Simulation summary

NiH, (001) film, about 7 Å thick, with Li for the outermost Ni / GGA-PBE / average DOS within approximately ±0.2 eV of the Fermi level: 0.299 states/eV per atom
V2CN (space group P4/mmm) / GGA-PBE / average DOS within approximately ±0.2 eV of the Fermi level: 0.673 states/eV per atom / mean Fermi speed: 4.431 10⁵ m/s
rutile IrO2 / GGA-PBEsol / average DOS within approximately ±0.2 eV of the Fermi level: 0.468 states/eV per atom
WMo2 (space group Cmmm), (010) surface plane, slab thickness = 6.7 Å / GGA-PBEsol / average DOS within approximately ±0.2 eV of the Fermi level: 0.864 states/eV per atom
YB2, thin (11-20)-oriented layer, approximately 12 Å thick, with Lu on the outermost Y sites / GGA-PBEsol / average DOS within approximately ±0.2 eV of the Fermi level: 0.359 states/eV per atom
ZrTi4N5 (space group C2/m) / GGA-PBEsol / average DOS within approximately ±0.2 eV of the Fermi level: 0.405 states/eV per atom
Ta2NbC3 (space group I4/mmm), (110) surface plane, slab thickness = 8.9 Å / GGA-PBEsol / average DOS within approximately ±0.2 eV of the Fermi level: 0.358 states/eV per atom
CrFeAs (space group P4/nmm) / GGA-PBEsol (remark: doubtful) / average DOS within approximately ±0.2 eV of the Fermi level: 0.812 states/eV per atom / spin polarization ratio near the Fermi energy: 57.42 % / largest local spin magnetic moment μ_spin: 1.743 μ_B [expt.: CrFeAs (P-62m): ordered moment 0.89 μB (single crystal, for Cr, 2.5 K, single-crystal neutron diffraction)]